Sn3PO4F3 (R3): theory against experiment

Lattice constant a: measured: 11.854 Å (single crystal, 295 K, single-crystal X-ray diffraction); 11.87 Å (diffraction) | calculated: DFT (PBE) 12.33 Å; r2SCAN meta-GGA 11.96 Å
Highest zone-center phonon (calculated without LO-TO splitting): measured: 1058 cm⁻¹ (powder, FTIR absorption in KBr) | calculated: r2SCAN meta-GGA 1046 cm⁻¹; DFT (PBEsol) 1025 cm⁻¹
Volume: measured: 17.34 Å³/atom (diffraction) | calculated: DFT (PBEsol) 17.15 Å³/atom; r2SCAN+rVV10 16.56 Å³/atom; SevenNet-l3i5 (machine-learned potential) 18.79 Å³/atom; vdW-DF-cx 15.91 Å³/atom; vdW-DF2 18.75 Å³/atom; DFT-LDA 14.83 Å³/atom; r2SCAN meta-GGA 17.4 Å³/atom; HSE06 hybrid DFT 18.4 Å³/atom; SevenNet-0 (machine-learned potential) 18.89 Å³/atom; DFT (PBE) 18.83 Å³/atom; WC 16.33 Å³/atom; MACE-MPA-0 (machine-learned potential) 18.67 Å³/atom; PET-OMat-S (machine-learned potential) 18.79 Å³/atom